We ran PET-OMAD-S+D3(BJ) (machine-learned potential) on SrCaPBr in P4/mmm, tetragonal and found that its volume is 26 Å³ per atom.

We ran PET-OMAD-S+D3(BJ) (machine-learned potential) on BiSbSe2Te in R3m, rhombohedral and found that its volume is 27 Å³ per atom.

When SnSi2Ge3 in P3m1, trigonal is calculated with MACE-MPA-0 (machine-learned potential), the volume is 24 Å³ per atom.

We ran PET-OMat-S (machine-learned potential) on RbAu4In2 in I4/mcm, tetragonal and found that its volume is 25 Å³ per atom. Experiment gives it a volume of 23.06 Å³/atom (293 K, diffraction).

When BaCaH4Ge2O8 in I-4 is calculated with MACE-MPA-0 (machine-learned potential), the volume is 12 Å³ per atom.

We ran r2SCAN+D3(BJ) on HfZrSn4S8Se4 in Cm and found that its volume is 24 Å³ per atom.

We ran PBE+D3 on ordered Ge0.5Si0.5O2 in Cmmm, orthorhombic and found that its volume is 9 Å³ per atom.

We ran r2SCAN+D3(BJ) on Na2Be2O3 in P21/c and found that its volume is 9 Å³ per atom.

When cubic indium monophosphide in F-43m, cubic is calculated with PET-MAD-S 1.6 (machine-learned potential), the volume is 26 Å³ per atom. Measurements on InP (F-43m) find a volume of 25.41 Å³/atom (diffraction).

We ran bond-order (force field) on wurtzite cadmium(II) telluride in P6_3mc, hexagonal and found that its volume is 34 Å³ per atom. Experimentally, CdTe (F-43m) has a volume of 34.01 Å³/atom (diffraction).

When GeSi2N4 in I-42d, tetragonal is calculated with PET-MAD-S 1.6 (machine-learned potential), the volume is 10 Å³ per atom.

We ran DFT (LDA) on ScGe (scandium monogermanide) in Cmcm, orthorhombic and found that its volume is 18 Å³ per atom.

We ran DFT-PBEsol on Al4N3P in P3m1, trigonal and found that its volume is 12 Å³ per atom.

When Ga2Al2P3As in Cm, monoclinic is calculated with GFN1-xTB (tight binding), the volume is 22 Å³ per atom.

We ran DFT-PBEsol on fcc scandium and found that its volume is 24 Å³ per atom. In the lab, it shows a volume of 23.41 Å³/atom (diffraction).

We ran PET-OMat-S (machine-learned potential) on IrPd2NiGe2 in P-4m2 and found that its volume is 15 Å³ per atom.